Calculated properties

Crystal	Space group	System	observed	Functional	Remark	Result
Al₄W	P1	neutral Al-site vacancy (site 1 of 7), 30-atom cell	-	PBEsol	doubtful: it relaxed to a cell whose proportions differ from the given one's by over 8%	DOS within ~0.4 eV of EF 0.419 states/eV per atom
Co₂Fe	P-3m1	(0001) face, 6.2 Å film	-	PBEsol	-	WF 5.03 eV
AlAsGaN	P3m1	C on the N site, 1 in 9	-	PBEsol	-	a-axis lattice constant 3.501 Å; length of lattice vector c 6.040 Å; mean distance between the dopant and its 4 nearest neighbours 2.032 Å; relative change in volume per atom -0.298 %
HfS₃	P2₁/m	sheet, 2 layers	-	GLLB-SC	-	hole effective mass (harmonic mean over directions) 0.531 m_0
PtS	P42/mmc	-	volume 18.36 Å³/atom (diffraction)	r2SCAN	-	cell volume per atom 18.7 Å³ per atom
Al₇BaCaGa	P2	-	-	PBE	-	crystal density 3.208 g/cm3; average nearest-neighbor distance 2.808 Å; a-axis lattice constant 6.327 Å; lattice parameter b 6.353 Å; length of lattice vector c 6.430 Å; angle between the a and c axes of the conventional cell 119.2 °
ScPb2NbO6	Amm2	N substituting for O (next to 1 Nb, 1 Pb and 1 Sc), 16.7% N	-	BLYP	doubtful: the moment doesn't fit the electron count, so bands are partly filled on this k-mesh	net spin magnetization integrated over the cell 0.889 Bohr magnetons; max. atomic spin moment ms 0.522 Bohr magnetons
NaAlO2	Pna21	(010) surface, 7.1 Å film	-	HSE06@PBE	-	EA 2.45 eV
FeIn₂MnO₆	P-6m2	Sn on the In site, 1 in 6	-	r2SCAN	not the ground state	net spin magnetization integrated over the cell 26.05 Bohr magnetons; max. atomic spin moment ms 3.725 Bohr magnetons
ordered Zr₀.₅Ti₀.₅H	Pmmm	neutral antisite Zr on the Ti sublattice, 32-atom cell, from the pure elements	-	PBEsol	-	E_form -0.06 eV
Ga3PAsSb	Imm2	(100) surface, 6.0 Å film	-	revPBE	-	WF 4.59 eV
ordered GaP₀.₅Sb₀.₅	R3m	neutral antisite Ga on the Sb sublattice (site 1 of 2), 32-atom cell, from the pure elements	-	PBE	doubtful	E_form 0.47 eV
NiPdSi₂	P2₁	-	-	PBE	-	a-axis lattice constant 4.531 Å; lattice parameter b 4.921 Å; length of lattice vector c 4.698 Å; crystal density 7.021 g/cm3; average nearest-neighbor distance 2.425 Å; angle between the a and c axes of the conventional cell 92.37 °
B2 NiAl	Pm-3m	(110) surface, 4.1 Å film	-	r2SCAN	doubtful: it includes the strain energy of another functional's geometry	surface energy σ 1.87 J m⁻²
S₄SnV	P2/m	sheet, 1 layer	-	LDA	-	max. atomic spin moment ms 0.614 Bohr magnetons
LaYI6	R3	-	-	SevenNet-l3i5+D3(BJ) (machine-learned potential)	-	bulk modulus B 11 GPa
Heusler MnNi₂Sb	Fm-3m	(110) face, 8.4 Å film	-	WC	-	total magnetic moment per atom 1.04 Bohr magnetons per atom
HfO₈SiSn₂	P-1	-	-	PBE	-	CBM effective mass 0.30 m_0
PbZnS2	Cm	(010) surface, 7.6 Å film	-	RPBE	doubtful: the cells may differ in a second way, such as a distortion that only some of them made, so their differences needn't come from the stated change	ionization potential (IP) 5.16 eV
Al₄CuIr	I422	Ni on the Ir site, 1 in 4	-	PBEsol	-	substitution energy E_sub 0.58 eV
MoSSe	Cm	As substituting for S (site 4 of 4), 1 in 8	-	rev-vdW-DF2	doubtful: it includes the strain energy of another functional's geometry	substitution energy E_sub 2.00 eV
In3Ga3P3SbAs2	Cm	-	-	PET-OMAD-S (machine-learned potential)	-	formation enthalpy -0.18 eV per atom
Eu3Zn6As4P2	C2/m	-	-	PBE+D3(BJ)+U	-	max. atomic spin moment ms 6.715 Bohr magnetons
ScGaS3	P3m1	sheet, 1 layer	-	PBE+D3(BJ)	-	formation enthalpy -1.35 eV per atom